First-principles data

Formula  Symmetry  Theory  Remark  Calculated energy band gap [eV]  experiment
Pt1 S4 Ti1  P-3m1, #164  HSE06  -  0.91  -
α-Pb3V2O8  -  r2SCAN+rVV10  -  3.13  -
N6 Zn1  I-42d, #122  HSE06  -  5.15  -
Ga2 Hg1 Se2  P-6m2, #187  HSE06  -  1.90  -
Cs2 S1 Te2  P21, #4  HSE06  -  1.55  -
H1 K4  P-3m1, #164  r2SCAN+rVV10  -  0.00  -
Na2MgSiS4  Pc  HSE06  -  4.46  -
Al2 Li3 Nb3 O12  R3, #146  r²SCAN  -  3.12  -
Zr(SO4)2  P-3m1  HSE06  -  5.54  -
Al19 B6 Y14  P-3m1, #164  r²SCAN  -  0.00  -
Cr1 Hg1 O4  Pmn21, #31  G0W0 with spin-orbit coupling  -  3.58  -
Li1 O6 Ta1 W1  P-421m, #113  HSE06  -  4.41  -
As1 Cs2 F6 Na1  Fm-3m, #225  G0W0 with spin-orbit coupling  -  7.75  -
Cr1 I6 In1 Rb2  P-1, #2  HSE06  -  0.95  -
Cd2P3I  C2/c  HSE06  -  1.79  band gap 1.74 eV (powder)
Hf1 Ta2  P-3m1, #164  r²SCAN  -  0.00  -
Cd1 Na2 Te2  Ibam, #72  HSE06  -  2.23  -
H6 Li4 Os1  R-3c, #167  G0W0 with spin-orbit coupling  -  4.39  -
Bi2 Dy1 I1 O4  P4/mmm, #123  HSE06  4f levels left out  2.15  -
Bi2 Pb4 Se1  R-3m, #166  vdW-DF-cx  -  0.00  -
C1 Ta1  P63/mmc, #194  r²SCAN  -  0.00  -
Ca1 F3 K1  R-3c, #167  r²SCAN  -  7.50  Ca1 F3 K1 (Pnma): band gap 10.86 eV
Bi2 Sn1 Te4  R-3m, #166  r2SCAN+rVV10  -  0.70  -
Bi1 Rh1 S1  P213, #198  HSE06  -  0.94  -